Simulation summary

zirconium ditelluride (Cmc21, #36) by HSE06+D3(BJ) => computed VBM–CBM gap 0.00 eV
(10-10)-oriented Sc2Co3Si surface (P63/mmc, #194), d_slab = 8.6 Å by PBEsol+DMFT => computed VBM–CBM gap 0.00 eV
tantalum tetratelluride (P4/mcc, #124) by DFT (r2SCAN) => computed VBM–CBM gap 0.00 eV [observed: band gap = 0 eV (metallic, no gap)]
(110)-oriented Pd2In surface (C2/m, #12), d_slab = 7.4 Å by hybrid DFT (HSE06) => computed VBM–CBM gap 0.00 eV
Zr2TiS6 (C2/m, #12), two-dimensional crystal, 1 monolayer by HSE06+D3 => computed VBM–CBM gap 1.52 eV
(10-10)-oriented MgYZn surface (P-62m, #189), d_slab = 6.4 Å by vdW-DF-cx => computed VBM–CBM gap 0.00 eV
ordered Mg0.25Hg0.75S (P-4m2, #115) by r2SCAN50 => computed VBM–CBM gap 3.39 eV
Zr4Pd3PtIn8 (I4/mmm, #139) by hybrid DFT (HSE06) => computed VBM–CBM gap 0.00 eV
Sr3Nb2O8 (R-3m, #166) by hybrid DFT (HSE06) => computed VBM–CBM gap 5.85 eV
CaAg4Sb (F-43m, #216) by hybrid DFT (HSE06) => computed VBM–CBM gap 0.00 eV
Sb2Ge2O7 (C2/m, #12) by GW (G0W0@r2SCAN) => computed VBM–CBM gap 3.10 eV
GdSi, (010) film, about 8 Å thick by HISS => computed VBM–CBM gap 0.00 eV